Formula & Space group & System & measured & Functional & Remark & Result \\
\hline
CsCl-type TlBr & Pm-3m, No. 221 & on the r2SCAN+rVV10 structure & smallest direct gap 3.02 eV (CsCl structure, 4.2 K, X6+ to X6-) & CAM-B3LYP & - & computed least direct gap 5.01 eV \\
CuAlTe2 & I-42d & on the r2SCAN+rVV10 structure & band gap 2.06 eV (chalcopyrite, 300 K) & HISS & - & computed least direct gap 2.58 eV \\
Na2Ti2As2O & I4/mmm & - & - & MS2 & - & computed least direct gap 0.26 eV \\
C-type Sc2O3 & - & - & shear modulus 90.5 GPa (on a polycrystal), Young's modulus 228 GPa (polycrystal, 99.8% dense, ultrasonic pulse-echo), Poisson's ratio 0.288 (polycrystal, 99.8% dense, ultrasonic pulse-echo) & BLYP & - & isotropic shear modulus 79.2 GPa; isotropic Young's modulus 204 GPa; isotropic Poisson's ratio 0.288; elastic constant C11 259 GPa; elastic constant C12 110 GPa; elastic constant C13 110 GPa \\
monazite-type LaVO4 & - & - & - & BLYP & - & highest phonon at Γ with LO-TO splitting 887 cm⁻¹ \\
monoclinic TiCl4 & P21/c, No. 14 & - & volume 29.62 Å³/atom (150 K, diffraction) & HSE06 & it relaxed far from the starting structure & volume 41.1 Å³/atom \\
forsterite (Mg2SiO4) & Pnma & - & volume 10.37 Å³/atom (298 K, diffraction) & r²SCAN & - & volume 10.3 Å³/atom \\
wurtzite BeO & - & - & refractive index 1.719 (hexagonal, 293 K), size of the birefringence 0.015 (bromellite, at 589 nm) & r2SCANh & of the electrons alone, at long wavelengths & refractive index 1.70; birefringence 0.0158 \\
orthorhombic Ir2S3 & Pbcn, No. 60 & - & - & r2SCAN0 & - & volume 15.5 Å³/atom \\
γ-WO3 & - & - & formation enthalpy -200.8 kcal/mol (yellow, 298 K) & HSE06+D3 & - & energy of formation -2.04 eV/atom \\
scheelite-type LiLuF4 & - & - & - & PBE0 & - & energy of formation -3.89 eV/atom \\
Cu2ZnSnSe4 & I-42m & - & volume 22.93 Å³/atom (diffraction) & PBEsol & - & volume 22.7 Å³/atom \\
diopside (CaMgSi2O6) & C2/c, No. 15 & - & bulk modulus 113 GPa (clinopyroxene, elasticity measurement) & BLYP, Reuss's bound, as under hydrostatic pressure & - & bulk modulus 83 GPa \\
CrB-type NiB & - & - & volume 8.02 Å³/atom (diffraction) & MACE-MPA-0 (a learned potential that was trained on PBE), at its own relaxed structure and not DFT's & - & volume 7.9 Å³/atom \\
ZrGeTe4 & Cmc21 & on the r2SCAN+rVV10 structure & - & HSE06 & - & computed least direct gap 0.86 eV \\
D024 ZrPd3 & P63/mmc, No. 194 & - & volume 15.74 Å³/atom (diffraction) & r2SCAN0 & - & volume 15.7 Å³/atom \\